{"compound": "TiNb3Ru4", "space_group": "#123", "system": "-3.6% biaxial strain in the (001) plane", "method": "PBE", "mean density of states in a window of roughly ±0.2 eV centred on E_F [states/eV per atom]": 1.026, "E(ε) − E(0) [meV per atom]": 8.660, "average in-plane normal stress (+ tensile, − compressive) [GPa]": -2.384}
{"compound": "Li2Ag4ZnPb", "space_group": "#166", "method": "PBEsol", "mean density of states in a window of roughly ±0.2 eV centred on E_F [states/eV per atom]": 0.277}
{"compound": "B2 AlRh", "space_group": "#221", "method": "PBE", "mean density of states in a window of roughly ±0.2 eV centred on E_F [states/eV per atom]": 0.286, "average band velocity magnitude at E_F [10⁵ m/s]": 5.497}
{"compound": "AlRhCu2", "space_group": "#10", "system": "on the lattice of AlAgCu2", "method": "AM05", "mean density of states in a window of roughly ±0.2 eV centred on E_F [states/eV per atom]": 0.500, "average band velocity magnitude at E_F [10⁵ m/s]": 4.502}
{"compound": "Zr3Mo2N5", "space_group": "R-3m", "system": "at 2 GPa", "method": "WC", "mean density of states in a window of roughly ±0.2 eV centred on E_F [states/eV per atom]": 0.488}
{"compound": "NiZnInBi", "space_group": "#156", "system": "+1% biaxial strain in the (0001) plane", "method": "LDA", "mean density of states in a window of roughly ±0.2 eV centred on E_F [states/eV per atom]": 0.384, "average band velocity magnitude at E_F [10⁵ m/s]": 8.186, "E(ε) − E(0) [meV per atom]": 1.779, "average in-plane normal stress (+ tensile, − compressive) [GPa]": 1.497}
{"compound": "Ta3SiGe4", "space_group": "#215", "method": "PBEsol", "mean density of states in a window of roughly ±0.2 eV centred on E_F [states/eV per atom]": 0.669}
{"compound": "TiNb3CN3", "space_group": "#123", "method": "r²SCAN", "remark": "doubtful: the k-mesh, or the interpolation on it, may be too coarse", "mean density of states in a window of roughly ±0.2 eV centred on E_F [states/eV per atom]": 0.487}
{"compound": "A15 Ta3Au", "space_group": "#223", "method": "LDA", "mean density of states in a window of roughly ±0.2 eV centred on E_F [states/eV per atom]": 1.492}
{"compound": "ζ′-Au5Sn", "method": "PBE", "mean density of states in a window of roughly ±0.2 eV centred on E_F [states/eV per atom]": 0.269}
{"compound": "Mn3Sn", "space_group": "#139", "method": "PBEsol", "mean density of states in a window of roughly ±0.2 eV centred on E_F [states/eV per atom]": 0.621, "average band velocity magnitude at E_F [10⁵ m/s]": 2.576, "spin polarization around the Fermi energy [%]": -65.99, "largest on-site spin moment [Bohr magnetons]": 3.064, "measured": "Mn3Sn (P63/mmc): ordered moment = 3 μB (for Mn, by neutron diffraction)"}
{"compound": "Mo6IrAu", "space_group": "Pm-3", "method": "rev-vdW-DF2", "mean density of states in a window of roughly ±0.2 eV centred on E_F [states/eV per atom]": 1.071}